r²SCAN+rVV10 gives Mg4 S7 Sb2 (P$\bar{1}$, triclinic) (ISPIN = 1) an enthalpy of formation of -1.1 eV/atom.

r²SCAN predicts that the (1 0 0) surface plane of monoclinic GaAlO$_{3}$ has an ionization potential (IP) of 7.1 eV.

r²SCAN predicts that Co8 Pt1 (I4/mmm, tetragonal) has a shear modulus G of 102 GPa and a Young's modulus E of 262 GPa.

r²SCAN predicts that ETO (Pm$\bar{3}$m, cubic) has a bulk modulus B$_{0}$ of 196 GPa. In the lab, it shows a bulk modulus of 180.9 GPa (cubic perovskite, powder, 300 K, high-pressure x-ray diffraction).

HSE06 gives MnGe7O16 (Cmmm) a magnetic moment per atom of 0.0 μ_B/atom.

HSE06 predicts that Al1 B1 Be1 (F$\bar{4}$3m, cubic) has a computed E$_{g}$^dir of 2.94 eV.

r²SCAN predicts that the (110) surface of Pd5Zn2In2 (P4/mmm) has an E$_{vac}$ − E$_{F}$ of 4.4 eV.

r²SCAN predicts that O12 Sr4 Ta3 V1 (P4/mnc, tetragonal) has an enthalpy of formation of -3.2 eV/atom.

phonons at Γ and the response to a field (r²SCAN+rVV10) gives ordered Sn$_{0.5}$Ge$_{0.5}$Te (R3m, rhombohedral) (temperature: 900, bands: hse06, carriers: electrons, doping: 19) a static permittivity entered in the AMSET transport calculation of 157.9 and an effective PO phonon energy ħω_PO of 17 meV.

the bands' velocities (r²SCAN, with PBEsol's spin-orbit correction) gives Sb3 Sc4 Sn1 (Pm$\bar{3}$m, cubic) (spin-orbit: if heavy) an ω$_{p}$ (r2SCAN + SOC correction, if any) of 3.13 eV.

r²SCAN+rVV10 gives Pb1 Se4 (P1, triclinic) a density of 6.08 g/cc, an energy relative to competing phases of 42 meV per atom and a cohesive energy per atom of 3.01 eV/atom.

PBEsol, with HSE06's band energies predicts that aluminum carbide (P$\bar{3}$m1, trigonal) (carriers: electrons) has an electron mobility μ$_{e}$ along the most favorable axis, from full electron–phonon matrix elements of 880 cm²/(V s), a basal-plane electron mobility (tetragonal, trigonal or hexagonal crystal) of 770 cm²/(V s), an electron mobility along [001] (tetragonal) or [0001] (trigonal or hexagonal) of 880 cm²/(V s), an electron weighted mobility μ$_{w}$ (mobility × DOS mass^(3/2)) of 360 cm²/(V s), an electron transport lifetime τ$_{tr}$ of 120 fs and an absolute value of the Seebeck coefficient S at n = 10¹⁸ cm⁻³ (n-type, same model) of 370 μV/K.

r²SCAN predicts that CoGa2 (P4/mmm) has a reflectance difference between polarizations at 555 nm of 7 points.

r²SCAN+rVV10 predicts that the (1 1 0) surface plane of Al1 Bi2 Cs3 (Immm, orthorhombic) has an E$_{surf}$ of 0.1 J m-2.

r²SCAN with the coupling to phonons predicts that Be2 C5 Nb4 (P$\bar{3}$m1, trigonal) has a r2SCAN Sommerfeld coefficient of 9.19 mJ/(mol K²).

G₀W₀@r²SCAN predicts that Ge1 Hg2 Te4 (Pc, monoclinic) (start: r²SCAN, carriers: electrons) has a G₀W₀ conduction-band effective mass in the light-mass direction of 0.08 mₑ, a m$_{e}$* (G0W0, heaviest direction) of 0.10 mₑ, an assured conduction-band density of states effective mass in the G0W0 approximation of 0.08 mₑ, a G₀W₀ conduction-band complexity factor of 0.9 and an assured Fermi surface complexity factor for electrons from G0W0 of 0.9.